First-principles data

Task: estimate the hybrid DFT (HSE06) result for Ni2CuAl (P4/mmm).
Answer: formation enthalpy -0.39 eV/atom
In the lab, Ni2CuAl (alloy, Pm-3m) shows a formation enthalpy of -155.6 kJ/mol (high-temperature direct reaction calorimetry).

Task: estimate the PBEsol+DMFT result for 2H-niobium diselenide.
Answer: maximum long-time d-shell magnetic moment in the paramagnetic phase 0.285 Bohr magnetons, largest instantaneous d-electron local moment 1.713 Bohr magnetons and quasiparticle mass renormalisation 1.202